{"compound": "CoFeBi₂O₈", "space_group": "Cmmm", "method": "DFT-r2SCAN", "volume [A^3/atom]": 12}
{"compound": "MgCrRh₂", "space_group": "P4/mmm", "method": "DFT-HSE06", "volume [A^3/atom]": 14}
{"compound": "CdZn3Se4", "space_group": "I-42m", "method": "DFT-PBEsol", "volume [A^3/atom]": 24}
{"compound": "UIrGa₅", "space_group": "P4/mmm", "experiment": "volume = 17.96 Å³/atom (diffraction)", "method": "DFT-r2SCAN", "volume [A^3/atom]": 18}
{"compound": "ScIrCoGe", "space_group": "F-43m", "system": "at 10 GPa", "method": "DFT-r2SCAN", "volume [A^3/atom]": 14}
{"compound": "Sc₃Ni₂Al", "space_group": "P4/mmm", "method": "DFT-r2SCAN", "volume [A^3/atom]": 17}
{"compound": "ThSnTe₃", "space_group": "P2₁/m", "method": "DFT-HSE06", "volume [A^3/atom]": 34}
{"compound": "L12 PtCu₃", "system": "-1.5% [110] uniaxial strain", "method": "MACE-MPA-0 (machine-learned potential)", "volume [A^3/atom]": 13}
{"compound": "W₄IrRhAl₆", "space_group": "P3̄m1", "method": "DFT-r2SCAN", "volume [A^3/atom]": 14}
{"compound": "PtNb2S4Se2", "space_group": "C2/m", "system": "+2.4% biaxial strain in the (010) plane", "method": "r2SCAN+D3(BJ)", "volume [A^3/atom]": 21}
{"compound": "cubic KTaO₃", "system": "+1% equibiaxial strain in (110)", "experiment": "unstrained KTaO3 (Pm-3m): volume = 12.69 Å³/atom (298 K, diffraction)", "method": "DFT-r2SCAN", "volume [A^3/atom]": 13}
{"compound": "Y₄Sb₃S", "space_group": "Pmm2", "method": "DFT-PBEsol", "volume [A^3/atom]": 28}